{"formula": "RuB2-type OsB₂", "xc": "GGA-PBE", "remark": "doubtful: it includes the strain energy of another functional's geometry", "formation enthalpy [eV per atom]": -0.21}
{"formula": "GeSi₂O₆", "sg": "No. 5", "case": "uniaxial strain ε = -2% along [100]", "xc": "GGA-PBE", "cell volume per atom [Å³/atom]": 13.5}
{"formula": "bismuth cobalt oxide BiCoO₃", "sg": "No. 62", "xc": "PBE+U", "cell parameter a [Å]": 5.691, "b lattice parameter [Å]": 7.921, "length of lattice vector c [Å]": 5.354}
{"formula": "lithium titanium vanadium oxide LiTiV₂O₆", "sg": "No. 8", "case": "-2.4% biaxial strain parallel to (100), zero out-of-plane strain", "xc": "PBE+U", "net spin moment [μB/atom]": 0.30}
{"formula": "GeSc₂SeTe₃", "sg": "No. 44", "xc": "SevenNet-0 (machine-learned potential)", "lowest zone-center optical phonon frequency (negative if imaginary) [1/cm]": -48.99}
{"formula": "PbGeO2", "sg": "Cm", "xc": "HSEsol", "theoretical smallest valence-to-conduction band gap at the same k-point [eV]": 2.391}
{"formula": "Al₂TeS", "sg": "No. 69", "case": "at 3 GPa", "xc": "rev-vdW-DF2", "density of electronic states g(E) within roughly 0.2 eV on either side of the Fermi level [states/eV per atom]": 0.114}
{"formula": "hafnium tungsten oxide HfWO₅", "sg": "No. 6", "case": "shear strain of +3.6% between the [010] and [001] directions", "xc": "GGA-PBEsol", "me* [m_e]": 0.63}
{"formula": "indium gallium sulfide InGa₃S₄", "sg": "No. 156", "xc": "PBE+D4", "directionally averaged hole effective mass (harmonic mean) [m_e]": 0.360}
{"formula": "CrB", "sg": "Cmcm", "xc": "DFT-LDA", "cell volume per atom [Å³/atom]": 7.9, "measured": "volume = 8.50 Å³/atom (diffraction)"}
{"formula": "ZrSnO4", "sg": "C2", "case": "+1.5% biaxial strain in the (001) plane", "xc": "GGA-PBEsol", "remark": "doubtful", "directionally averaged hole effective mass (harmonic mean) [m_e]": 3.287}
{"formula": "cadmium zinc telluride Cd₃ZnTe₄", "sg": "No. 8", "case": "biaxially strained by +3% in the (001) plane", "xc": "r²SCAN", "cell volume per atom [Å³/atom]": 34.4}